Zn$_4$CuCdMg$_2$O$_8$ (Pm) | LDA | average nearest-neighbor distance around Cd (CN = 4): 2.157 Å | average nearest-neighbor distance around Cu (CN = 4): 1.936 Å
Ag$_3$Ca$_3$PSb$_2$ (P-6) | r2SCAN | cell volume per atom: 23 A^3/atom
VTaN$_2$ (P321) | PBEsol | formation energy: -1.3 eV atom⁻¹
ordered In$_{0.5}$Ga$_{0.5}$N(010) surface (Pmc2$_1$), 17.5-Å-thick slab | PBE | theoretical energy band gap: 0.6 eV [experiment: In0.5Ga0.5N (alloy, wurtzite, P63mc): band gap = 1.75 eV (film, 295 K, optical absorption)]
ordered Sn$_{0.25}$Ge$_{0.75}$ (P6$_3$mc), neutral germanium vacancy (next to 1 Ge and 3 Sn), 32-atom simulation cell, Sn-rich chemical potentials | SevenNet-0 (machine-learned potential) | formation energy E$_f$: 0.7 eV
Sn3PtSe8 (C2/m) | HSE06@PBE | theoretical energy band gap: 0.8 eV
SnZnCu$_2$Se$_3$S (P1) | PBEsol | ρ$_{calc}$: 5.506 g cm⁻³ | mean NN distance: 2.347 Å | a-axis lattice constant: 5.591 Å | unit-cell parameter b: 5.595 Å | c lattice constant: 6.836 Å | average nearest-neighbor distance around S (CN = 4): 2.330 Å
delafossite CuGaO2 (R-3m), (11-20) surface, 8.9 Å film | optB88-vdW | CBM depth below vacuum: 4.4 eV
rock-salt CsF(110) surface (Fm-3m), 4.3-Å-thick slab | HSE06 | theoretical lowest direct band-gap energy E$_{dir}$: 5.783 eV
Mn$_2$Sb(100) surface (P4/nmm), 7.7-Å-thick slab | PBEsol (remark: not the ground state) | net magnetization: 1.9 μ_B/atom
PtSe2, Cl substituting for Se in a sheet, 1 in 24 | PBEsol | work function φ: 4.5 eV
TiZnTe4 (titanium zinc telluride) (P2/m), (100) surface, 17.7 Å slab | PBEsol | average DOS within approximately ±0.2 eV of the Fermi level: 0.532 states/eV per atom